Relaxed structures from a DFT study of interstitial Pd in GeTe (R3m)

They can include metastable forms and reference structures, such as a clean host or a free molecule. Learned potentials proposed many of the starting structures, and made any amorphous part.

A periodic cell (Ge25PdTe25, charge +1, atomic moments summing to 0.6 μB), relaxed in r2SCAN+rVV10 with forces of up to 0.10 eV/Å left:
51
Lattice="0 0 -10.8076 10.4285 6.0209 -3.6025 0 -12.0418 -3.6025" pbc="T T T"
Ge 10.419 -1.352 -14.567
Ge 6.2 -8.421 -14.428
Ge 4.198 -4.824 -14.42
Ge 8.332 -4.831 -14.419
Te 10.27 1.111 -13.253
Te 0.061 -9.657 -12.978
Te 2.126 -5.993 -12.965
Te 8.39 4.831 -12.955
Te 4.205 -9.597 -12.921
Te 6.33 -6 -12.889
Te 4.242 -2.366 -12.876
Te 8.407 -2.41 -12.931
Te 6.275 1.26 -12.934
Ge 4.142 -7.174 -10.879
Ge 8.307 -7.207 -10.867
Ge 2.046 -3.62 -10.907
Ge 6.293 -3.582 -10.872
Ge 4.217 0.014 -10.879
Ge 10.187 3.714 -10.856
Ge 10.416 -3.632 -10.827
Ge 8.328 -0.005 -10.846
Te 2.122 -8.378 -9.35
Te 6.258 -8.368 -9.38
Te 4.263 -4.761 -9.363
Te 2.183 -1.143 -9.362
Te 8.396 -4.794 -9.322
Te 6.314 -1.17 -9.328
Te 8.341 2.429 -9.32
Pd 1.554 -3.82 -8.037
Ge 6.22 -5.971 -7.268
Ge 8.337 -2.418 -7.258
Ge 2.111 1.175 -7.259
Ge 6.237 1.206 -7.259
Ge 10.406 1.202 -7.27
Ge 4.149 -9.627 -7.223
Ge 2.045 -6.172 -7.228
Ge 4.198 -2.399 -7.129
Te 8.366 0.02 -5.756
Te 2.142 -10.78 -5.685
Te 0.02 -7.214 -5.712
Te 4.237 -7.159 -5.705
Te 6.351 -3.59 -5.694
Te 0.088 0.028 -5.703
Te 4.237 0.067 -5.692
Te 2.258 -3.541 -5.486
Ge 8.21 2.468 -3.755
Ge 2.082 -8.452 -3.659
Ge 2.093 -1.181 -3.611
Ge 6.257 -1.199 -3.614
Te 0.034 -2.378 -2.151
Ge 0.039 -0.046 -0.069
